Q: What does r2SCANh give for P2SiZn (space group Pna2_1, orthorhombic) (+0.75% uniaxial strain along [100])?
A: The computed electronic band gap is 2.36 eV.
Experiment gives unstrained P2SiZn (chalcopyrite, I-42d) a band gap of 2.1 eV.

Q: What does AM05 give for Hg3Zn5S7Se (space group P3m1)?
A: The electron effective mass is 0.10 m_0.

Q: What does PBEsol+DMFT give for Ag6HfMg3Ti2 (space group Cmmm, orthorhombic) (on the lattice of Mg3HfTi2Pd6)?
A: The max. long-lived d moment (PM state) is 0.825 μB, the max. instantaneous d moment is 1.840 μB and the quasi-particle mass in units of the bare band mass is 1.604.

Task: estimate the r2SCAN result for CdCr2VO6 (space group R3).
Answer: volume 10.4 Å³ per atom

Q: What does PBEsol give for Fe2Si (space group P-3m1) (+0.5% biaxial strain in the (0001) plane)?
A: The electronic density of states near the Fermi level (within about 0.2 eV) is 0.587 states/eV per atom, the electron spin polarization in an energy window around EF is 51.37 %, the largest local spin magnetic moment μ_spin is 2.527 μB, the E_MCA (positive: easy axis, negative: easy plane) is -0.044 meV/atom, the magnetocrystalline anisotropy energy density (positive for an easy axis) is -0.669 MJ/m³ and the μ_orb of the most magnetic element is 0.014 μB.

Task: estimate the r2SCAN-L result for C22F14 (space group P2_1/c, monoclinic) (-2% biaxial strain in the (010) plane).
Answer: computed lowest direct band-gap energy E_dir 0.719 eV
When C22F14 (P21/c) is measured, the optical gap is 1.78 eV (film, spectroscopic ellipsometry).

Task: estimate the PBEsol result for La3Ru2Ge3 (space group C2/m) (on the lattice of La3Ru2Sn3).
Answer: computed electronic band gap 0.00 eV

Task: estimate the B3PW91 result for C6F8O4 (space group P-1) (+1.5% uniaxial strain along [100]).
Answer: computed lowest direct band-gap energy E_dir 4.920 eV

Q: What does PBEsol give for BrCl3Cs2I2Sn (space group Cm, monoclinic) (remark: doubtful)?
A: The directionally averaged hole effective mass (harmonic mean) is 0.853 m_0.

Task: estimate the PBEsol result for AsP3Sb4Sc8 (space group I4/mmm, tetragonal).
Answer: volume 21.6 Å³ per atom

Task: estimate the PBEsol result for Ru2CuAl6 (space group C2/m) (C2/m order).
Answer: ΔEf -0.25 eV per atom

Task: estimate the TM result for CeInOSe2 (space group P4/nmm, tetragonal).
Answer: electronic density of states near the Fermi level (within about 0.2 eV) 1.020 states/eV per atom, electron spin polarization in an energy window around EF 83.69 % and largest local spin magnetic moment μ_spin 0.567 μB

Task: estimate the r2SCAN result for H8SiSr2 (space group C2/m, monoclinic).
Answer: ΔEf -0.29 eV per atom

Q: What does PET-OMat-S+D3(BJ) (machine-learned potential) give for C14H14N4O6 (space group P-1, triclinic)?
A: The lowest ω_opt(Γ) (< 0 if imaginary) is 49.80 1/cm.

Q: What does PET-OMat-S (machine-learned potential) give for BaCaPb (space group Pnma) (at 1 GPa)?
A: The volume is 38.2 Å³ per atom.

Q: What does PBEsol give for Fe2MgMnN (space group P4/mmm, tetragonal) (+1% biaxial strain in the (001) plane)?
A: The electronic density of states near the Fermi level (within about 0.2 eV) is 0.803 states/eV per atom, the electron spin polarization in an energy window around EF is -34.76 %, the largest local spin magnetic moment μ_spin is 1.509 μB, the E_MCA (positive: easy axis, negative: easy plane) is -0.021 meV/atom, the magnetocrystalline anisotropy energy density (positive for an easy axis) is -0.308 MJ/m³ and the μ_orb of the most magnetic element is 0.032 μB.